Simulation summary

With PBE+D3(BJ), we obtain for hexagonal NbWS4 [P-6m2] an atomic volume of 18 Å^3/atom.

Calculations on anatase-type SnO2 with RPBE yield an atomic volume of 14 Å^3/atom. Measurements on SnO2 (P42/mnm) find a volume of 11.91 Å³/atom (diffraction).

Calculations on orthorhombic CdHgZn2Se2Te2 [Pmm2] (1:1 superlattice) with rev-vdW-DF2 yield an atomic volume of 30 Å^3/atom.

Calculations on tetragonal CdHgO2 [P4/mmm] (3:3 superlattice) with PBEsol yield an atomic volume of 14 Å^3/atom. Experimentally, CdHgO2 (C2/m) has a volume of 15.04 Å³/atom (diffraction).

With r2SCAN, we obtain for monoclinic ZrWSn2Se4S4 [C2/m] (1:1 superlattice) an atomic volume of 25 Å^3/atom.

With PBE, we obtain for tetragonal HfZrSnSiO8 [I-4m2] (1:1 superlattice) an atomic volume of 12 Å^3/atom.

With PBE+D3(BJ), we obtain for CaMgCd2Cl8 [P21/m] (2 + 2 superlattice) an atomic volume of 25 Å^3/atom.

With LDA, we obtain for monoclinic ZrWSn2S8 [C2/m] an atomic volume of 22 Å^3/atom.